With r²SCAN+rVV10, we obtain for Na4Cd2Bi2O (I4/mmm) a calculated smallest valence-to-conduction band separation at the same k-point of 0.14 eV.
Calculations on MoAu₂S₄ (Pm) with r²SCAN+rVV10 yield a calculated smallest valence-to-conduction band separation at the same k-point of 1.39 eV.
Calculations on Li₃Fe₂P₄O₁₄ (P1) with HSE06 hybrid DFT yield a calculated smallest valence-to-conduction band separation at the same k-point of 3.19 eV, a crystal density of 2.96 g/cm3 and an E_hull (compound itself excluded from the hull) of 6 meV atom⁻¹.
Calculations on AlIn₄N₅ (P3m1) with r2SCAN meta-GGA yield a calculated smallest valence-to-conduction band separation at the same k-point of 0.20 eV.
With HSE06 hybrid DFT, we obtain for Fr4SrCdTe4 (I222) a calculated smallest valence-to-conduction band separation at the same k-point of 2.66 eV.
Calculations on Ga₂Sr₂SiO₇ (P2₁) with r2SCAN meta-GGA yield a calculated smallest valence-to-conduction band separation at the same k-point of 4.31 eV.
Calculations on V₂OCl₄ (P-1) with r²SCAN+U+rVV10 yield a calculated smallest valence-to-conduction band separation at the same k-point of 0.36 eV.
Calculations on Bi6IrO12 (R-3) with HSE06 hybrid DFT yield a calculated smallest valence-to-conduction band separation at the same k-point of 1.11 eV.
Calculations on InMgO₂ (P4/nmm) with r2SCAN meta-GGA yield a calculated smallest valence-to-conduction band separation at the same k-point of 0.76 eV.
With r²SCAN+rVV10, we obtain for AlBe₂PN₄ (Pmn2₁) a calculated smallest valence-to-conduction band separation at the same k-point of 5.90 eV.
With HSE06 hybrid DFT, we obtain for FeSmO₃ (R3c) (remark: 4f levels left out) a calculated smallest valence-to-conduction band separation at the same k-point of 3.84 eV. In the lab, FeSmO3 (Pnma) shows an optical gap of 2.06 eV.
Calculations on Sr₂SiS₄ (P2₁) with r²SCANh yield a calculated smallest valence-to-conduction band separation at the same k-point of 3.98 eV, a calculated band gap with SOC of 3.96 eV, a crystal density of 3.09 g/cm3 and an E_hull (compound itself excluded from the hull) of 43 meV atom⁻¹. In the lab, Sr2SiS4 (P21/m) shows an optical gap of 4.35 eV (roughly, the onset of absorption, at an unstated temperature, by diffuse reflectance, on a powder). In the lab, Sr2SiS4 (monoclinic P21/m) shows a band gap of 4.35 eV (powder, diffuse reflectance). In the lab, Sr2SiS4 (monoclinic, P21/m) shows a density of 3.23 g/cm³ (X-ray density).
With r²SCANh, we obtain for GaTlO₃ (P6₃/mmc) a calculated smallest valence-to-conduction band separation at the same k-point of 1.83 eV, a crystal density of 8.83 g/cm3 and an E_hull (compound itself excluded from the hull) of 29 meV atom⁻¹.
With r²SCAN+rVV10, we obtain for ScSbSe₂ (P2₁/m) a calculated smallest valence-to-conduction band separation at the same k-point of 0.89 eV.
With HSE06+D3, we obtain for MoRuScZnBa₄O₁₂ (Pmmn) a calculated smallest valence-to-conduction band separation at the same k-point of 2.65 eV, a crystal density of 6.72 g/cm3 and an E_hull (compound itself excluded from the hull) of 4 meV atom⁻¹.
With r2SCAN meta-GGA, we obtain for CsRuO₆Cl (P-1) a calculated smallest valence-to-conduction band separation at the same k-point of 0.67 eV.